DFT results

crystal; symmetry; system; theory; calculated E_g (direct) [eV]; observed
monoclinic C8H12; C2/c, #15; at 2 GPa; DFT-LDA; 5.737; -
trigonal ZnBe3S2Te2; P3m1, #156; -; PBE0; 2.400; -
rhombohedral zinc tin trioxide; R32, #155; on the lattice of ZnPbO3; rMS-RPBEl; 1.054; unstrained ZnSnO3 (R-3): band gap = 3.7 eV (powder, optical absorption)
rhombohedral Y2MgTe4; R-3m, #166; -; rev-vdW-DF2; 1.796; -